compound, symmetry, lab value, theory, average volume per atom [A^3/atom]
GaTa4Se8, F-43m, "volume = 21.37 Å³/atom (293 K, diffraction)", GGA-PBE, 22